First-principles data

PbMn2Br6 in C2/m, sheet, 2 layers
functional: PBEsol+U+SOC
maximum spin magnetic moment on a single atom: 4.606 μ_B
largest magnitude of the atomic orbital moment μ_L: 0.007 μ_B

beta-manganese(IV) oxide
functional: HSEsol
maximum spin magnetic moment on a single atom: 2.509 μ_B
measured: ordered moment 2.34 μB (rutile, for Mn, neutron scattering)

Föppl-structure dilithium peroxide, Rh-on-Li substitution (site 2 of 2), 1 out of 16
functional: SCAN+rVV10
maximum spin magnetic moment on a single atom: 0.357 μ_B

trigonal GaNiTlF6 in P312
functional: DFT (LDA)
maximum spin magnetic moment on a single atom: 1.657 μ_B